Simulation summary

Within r2SCAN, F$_{6}$NaRu in No. 148 (-1% (0001) biaxial strain) is found to have an a-axis lattice constant of 5.179 angstrom, a c of 14.84 angstrom, a density ρ of 3.442 g/cm^3, a ⟨d$_{NN}$⟩ of 1.919 angstrom, a shortest Ru–neighbor distance in the first coordination shell of 1.867 angstrom and a first-shell Ru bond distance (max.) of 1.867 angstrom. When unstrained F6NaRu (R-3) is measured, a = 5.31, c = 14.77 Å (powder XRD).
chalcopyrite ZnSnP2 in I-42d was studied in r2SCAN, where its a-axis lattice constant equals 5.650 angstrom, its c equals 11.33 angstrom, its density ρ equals 4.519 g/cm^3, its ⟨d$_{NN}$⟩ equals 2.415 angstrom and its average bond length from P to its 4 closest atoms equals 2.451 angstrom. Experiment gives it a = 5.65, c = 11.3 Å (chalcopyrite, 298 K) and a density of 4.527 g/cm³ (chalcopyrite, X-ray).
Within HSE06+D3, Br$_{2}$ClI in No. 12 (-3% (001) biaxial strain) is found to have an a-axis lattice constant of 16.60 angstrom, a b of 6.942 angstrom, a c of 5.210 angstrom, a density ρ of 3.726 g/cm^3, a ⟨d$_{NN}$⟩ of 2.499 angstrom and a shortest Br–neighbor distance in the first coordination shell of 2.375 angstrom.
Within PBEsol, CuHfMgZn in No. 44 is found to have an a-axis lattice constant of 4.486 angstrom, a b of 4.490 angstrom, a c of 6.378 angstrom, a density ρ of 8.575 g/cm^3, a ⟨d$_{NN}$⟩ of 2.752 angstrom and an average bond length from Zn to its 8 closest atoms of 2.753 angstrom.
Within HSE06+D3, ClGeH$_{3}$ in No. 36 (at 6 GPa) is found to have an a-axis lattice constant of 6.350 angstrom, a b of 5.026 angstrom, a c of 7.607 angstrom, a density ρ of 3.040 g/cm^3, a ⟨d$_{NN}$⟩ of 1.643 angstrom and a shortest H–neighbor distance in the first coordination shell of 1.500 angstrom.
Within r2SCAN, Hf8Rh2AgAu in I4/mmm (-2% biaxial strain in the (110) plane) is found to have an a-axis lattice constant of 4.575 angstrom, a c of 21.95 angstrom, a density ρ of 14.03 g/cm^3, a ⟨d$_{NN}$⟩ of 2.878 angstrom, a shortest Ag–neighbor distance in the first coordination shell of 2.953 angstrom and a first-shell Ag bond distance (max.) of 3.299 angstrom.
F$_{6}$FeSn in No. 148 was studied in r2SCAN (remark: doubtful: two programs disagree under PBEsol), where its a-axis lattice constant equals 5.201 angstrom. In experiments on F6FeSn (R-3), a = 5.27 Å (powder).
Within r2SCAN, ordered HfSn$_{0.5}$Ge$_{0.5}$O$_{4}$ in No. 65 is found to have an a-axis lattice constant of 6.647 angstrom, a b of 6.713 angstrom, a c of 6.254 angstrom, a density ρ of 8.049 g/cm^3 and a ⟨d$_{NN}$⟩ of 1.974 angstrom.